Compound & Space group & Case & Functional & Remark & Result & lab value \\
\hline
magnesium gallium aluminum selenide MgGaAlSe$_4$ & I$\bar{4}$ & under 1 GPa & AM05 & - & theoretical band gap E$_g$ 2.36 eV & - \\
Ca$_3$PI$_3$ & Pm$\bar{3}$m & - & PBE & - & harmonic mean of the directional hole effective masses 0.385 mₑ; VRH shear modulus G 19.69 GPa; Hill-averaged Young's modulus 48.84 GPa; C$_{11}$ 71.31 GPa; C$_{12}$ 11.27 GPa & - \\
Co-Ni-Cu compound CoNiCu$_2$ & Pmmm & - & MS2 & - & magnetic moment per atom 0.62 μB per atom & - \\
B2 TiCu & Pm-3m & started as CsCl type & EAM (force field) & - & volume 14.7 Å3/atom & TiCu (P4/mmm): volume = 14.08 Å³/atom (diffraction) \\
Cd$_5$ZnS$_3$Se$_3$ & P3m1 & ε$_{biax}$ = +0.5% in the (0001) plane & LDA & - & total energy per atom referenced to zero strain 0.286 meV per atom; mean in-plane stress σ$_∥$ (positive = tensile) 0.483 GPa & - \\
iron silicide Fe$_3$Si & Pm$\bar{3}$m & - & PBEsol & - & bulk modulus B 209 GPa & - \\
GaAlAsSb & R3m & - & PET-OMat-S+D3(BJ) (machine-learned potential) & without LO-TO splitting & top zone-centre optical mode 330 cm-1 & - \\
silver lead tin telluride Ag$_2$PbSnTe$_4$ & I$\bar{4}$ & ε$_{biax}$ = +1.6% in the (001) plane & PBEsol & - & ε$_{zz}$ (z normal to the (001) plane) -2.390 % & - \\
KSrBr3 & P4/mbm & on the lattice of KSrCl3 & PBE+D3+SOC & - & m$_e$* 0.37 mₑ & - \\
SrCaTi2O6 & Fm-3m & - & SCAN & - & volume 11.7 Å3/atom & - \\
Ti$_3$Se$_2$O$_4$ & C2 & ε$_{biax}$ = +3% in the (001) plane & PBE0 & - & theoretical minimum direct band gap 3.024 eV & - \\
Ti$_3$HfCN$_3$ & R3m & ε$_{biax}$ = +1.5% in the (0001) plane & r2SCAN & - & DOS within ~0.2 eV of E$_F$ 0.360 states/eV per atom; total energy per atom referenced to zero strain 7.527 meV per atom; mean in-plane stress σ$_∥$ (positive = tensile) 7.801 GPa & - \\
β-MoSi$_2$ & P6$_2$22 & +3% (0001) biaxial strain, out-of-plane dimension fixed & r2SCAN & without LO-TO splitting & top zone-centre optical mode 396 cm-1 & unstrained MoSi2 (I4/mmm): highest zone-centre phonon = 440 cm⁻¹ (Raman scattering) \\
niobium tungsten boride NbWB$_2$ & Amm2 & - & PBE & - & DOS within ~0.2 eV of E$_F$ 0.363 states/eV per atom; mean Fermi velocity ⟨v$_F$⟩ 6.033 10⁵ m/s & - \\
GaB$_3$N$_2$P$_2$ & Imm2 & ε$_{biax}$ = +0.8% in the (010) plane & MACE-MPA-0+D3(BJ) (machine-learned potential) & doubtful: it relaxed to a cell whose proportions differ from the given one's by over 8% & total energy per atom referenced to zero strain 2.096 meV per atom; mean in-plane stress σ$_∥$ (positive = tensile) 3.387 GPa & - \\
magnesium zinc oxide MgZn$_7$O$_8$ & Pm & - & HSE06+D4 & - & theoretical band gap E$_g$ 2.67 eV & - \\
wurtzite AlN & P63mc & - & PET-MAD-S 1.6 (machine-learned potential) & - & VRH shear modulus G 126.8 GPa; Hill-averaged Young's modulus 311.9 GPa; C$_{11}$ 379.3 GPa; C$_{12}$ 117.9 GPa; C$_{13}$ 96.55 GPa; C$_{33}$ 358.0 GPa & shear modulus = 126 GPa (ceramic, hot-pressed), Young's modulus = 308 GPa (298 K), C11 = 410 GPa, C12 = 140 GPa, C13 = 100 GPa (wurtzite, 300 K), C33 = 389 GPa (wurtzite, 298 K) \\
spinel CuTi$_2$S$_4$ & - & ε$_{biax}$ = -2% in the (001) plane & GFN1-xTB (tight binding) & - & DOS within ~0.4 eV of E$_F$ 1.001 states/eV per atom; total energy per atom referenced to zero strain 4.448 meV per atom; mean in-plane stress σ$_∥$ (positive = tensile) -2.126 GPa & - \\
SnZr$_2$CGe$_2$ & I$\bar{4}$m2 & ε$_{biax}$ = -4.5% in the (001) plane & PBEsol & - & volume 22.8 Å3/atom & - \\
HfSnO4 & I-4 & - & PBE0@PBE & - & theoretical minimum direct band gap 6.222 eV & - \\
Ge$_2$CO$_6$ & C2 & - & r2SCAN & - & theoretical minimum direct band gap 4.656 eV & - \\
lithium calcium iodide Li$_2$CaI$_4$ & P$\bar{4}$2m & - & PBEsol & doubtful & harmonic mean of the directional hole effective masses 1.449 mₑ & - \\
Ti3PtSi4 & Pm & - & LDA & - & DOS within ~0.2 eV of E$_F$ 0.641 states/eV per atom & - \\
ScGaN2 & P4/mmm & - & PBEsol & - & volume 10.5 Å3/atom & - \\